Within OFR2, OsTe2 (Pa-3) is found to have a formation energy from the elements of -0.13 eV/atom.
CrB-type niobium monoboride was studied in revPBE, where its formation energy from the elements equals -0.80 eV/atom.
antifluorite rubidium oxide was studied in MS2, where its formation energy from the elements equals -0.94 eV/atom. Experimentally, it has a formation enthalpy of -339 kJ/mol, or -1.171 eV/atom (298 K).
Within HSE06+D3, chromium germanium carbide MAX phase is found to have a formation energy from the elements of 0.00 eV/atom.
vanadium aluminum carbide MAX phase (P63/mmc, no. 194) was studied in HSE06, where its formation energy from the elements equals -0.62 eV/atom. In the lab, it shows a formation enthalpy of -188.3 kJ/mol, or -0.4879 eV/atom (298 K, from measured equilibrium temperature).
Within PBEsol, chalcopyrite copper aluminum diselenide is found to have a formation energy from the elements of -0.60 eV/atom.
C15 Laves phase CeIr2 was studied in optB86b-vdW, where its formation energy from the elements equals -0.77 eV/atom.
Within B3LYP, γ-nickel orthosilicate is found to have a formation energy from the elements of -2.10 eV/atom. In the lab, Ni2SiO4 (Fd-3m) shows a formation enthalpy of -328 kcal/mol (spinel, 298 K).